According to r2SCAN meta-GGA, selenium in an interstitial position in monoclinic C2TiZr2 (C2/m, #12) (remark: with one C atom pushed out of its site) has a ΔV_rel(Se_i) of 16.6 Å³.
At the DFT (PBEsol) level, orthorhombic B2W3 (Cmmm, #65) shows a bulk modulus B of 351 GPa.
According to r2SCAN+U, tetragonal Al2CuO4 (I4_1/amd, #141) has a largest atomic magnetic moment of 0.75 Bohr magnetons, a volume magnetization μ_0M of 0.00 T and a magnetic energy difference ΔE = E_other − E_FM (lowest-energy other order) of -4 meV per magnetic atom.
At the r2SCAN meta-GGA level, orthorhombic Fe2Si3Y3 (Cmcm, #63) shows a ρ of 5.09 g/cm3, an energy relative to competing phases of 38 meV per atom, a cohesive energy per atom of 5.10 eV atom⁻¹ and a DOS at the Fermi level of 0.38 per eV per atom.
In the lab, GaN (P63mc) shows a bulk modulus of 210 GPa (isotropic average of measured elastic constants). At the r2SCAN meta-GGA level, zinc-blende GaN (F-43m) shows a bulk modulus B of 197 GPa.
According to r2SCAN meta-GGA, LiIr (P-6m2) has a ρ of 12.48 g/cm3, an energy relative to competing phases of 24 meV per atom, a cohesive energy per atom of 4.61 eV atom⁻¹ and a DOS at the Fermi level of 0.54 per eV per atom.
At the r2SCAN meta-GGA level, the (102) surface of Zn4Te3Se (I-42m) shows an E_ad (intact CH4, r2SCAN) of -0.09 eV.
At the r2SCAN meta-GGA level, a neutral thallium-site vacancy in orthorhombic HoInTl (Cmmm, #65) (at the Tl-rich extreme) shows a ΔE_f of 0.68 eV.
According to r2SCAN meta-GGA, hexagonal Al3Hf2Ru (20-21) (P6_3/mmc, #194) has an E_surf of 1.96 J/m2.
At the r2SCAN meta-GGA level, lithium in an interstitial position in monoclinic AlO4Ta (C2/m, #12) shows a ΔV_rel(Li_i) of 1.6 Å³ and a ΔM_tot of the cell on adding one Li atom of 0.00 Bohr magnetons.
According to G0W0 with spin-orbit coupling, trigonal Cd3In2S6 (P3m1, #156) has a calculated bandgap of 1.67 eV.
At the the study of doping limits (r2SCAN+rVV10, against HSE06's band edges) level, monoclinic Ga2Te3 (Cc, #9) shows an n-type pinning energy below the CBM of 0.21 eV and a p-type pinning energy relative to the VBM of -0.24 eV.
According to the study of a defect in HSE06 (with r2SCAN's lattice and size correction), a chlorine atom occupying an oxygen lattice site in orthorhombic CsF4IO (Pnma, #62) has a donor level below the CBM (HSE06) of 3.86 eV, an E_A − E_VBM of the defect (HSE06) of 3.45 eV and a HSE06 trap depth of the deepest defect level, relative to the nearest band edge of 3.33 eV.
At the r2SCAN meta-GGA level, orthorhombic BCd3O7Sb (Pna2_1, #33) shows a magnetization M of 0.00 Bohr magnetons per atom.
At the r2SCAN meta-GGA level, tetragonal Ag6GeO8S (I4_1/amd, #141) shows an elongation of the Wulff polyhedron of 1.45, an ECS flatness of 1, an area fraction of the dominant facet family in the Wulff shape of 53 %, a surface energy weighted by Wulff facet area fractions of 0.527 J/m2, a nanoparticle formation energy (size 5 nm) of -0.796 eV atom⁻¹ and a sphericity Ψ of the equilibrium particle shape of 0.91.
At the r2SCAN meta-GGA level, monoclinic Mn2P12W (C2/c, #15) shows a heat of formation of -0.32 eV atom⁻¹.
According to r2SCAN meta-GGA, cubic GePd7 (Fm-3m, #225) has a heat of formation of -0.18 eV atom⁻¹.
According to r2SCAN meta-GGA, orthorhombic B6Cr2Nd (Immm, #71) (remark: 4f moments left out) has a largest atomic magnetic moment of 1.13 Bohr magnetons, a volume magnetization μ_0M of 0.00 T, an absolute value of the spin polarization at E_F of 0.00 % and a magnetic energy difference ΔE = E_other − E_FM (lowest-energy other order) of -36 meV per magnetic atom.
According to r2SCAN meta-GGA, trigonal MgRu3V2 (10-11) (P-3m1, #164) has an E_surf of 2.73 J/m2.
At the r2SCAN+rVV10 level, rhombohedral AsB6 (R-3m, #166) shows a magnetization M of 0.00 Bohr magnetons per atom.
According to r2SCAN meta-GGA, cubic P6Pd21Sc2 (Fm-3m, #225) has a ρ of 9.60 g/cm3, an energy relative to competing phases of 17 meV per atom, a cohesive energy per atom of 4.59 eV atom⁻¹ and a DOS at the Fermi level of 0.29 per eV per atom.
According to r2SCANh, rhombohedral HgS8Sn4 (R-3m, #166) has a ρ of 4.83 g/cm3 and an energy relative to competing phases of 69 meV per atom.
At the r2SCAN+rVV10 level, cubic I6NaRb2Y (Fm-3m, #225) shows a magnetization M of 0.00 Bohr magnetons per atom.
At the r2SCAN+rVV10 level, the (021) surface of CeSb2 (Cmce) shows an E_surf of 0.95 J/m2.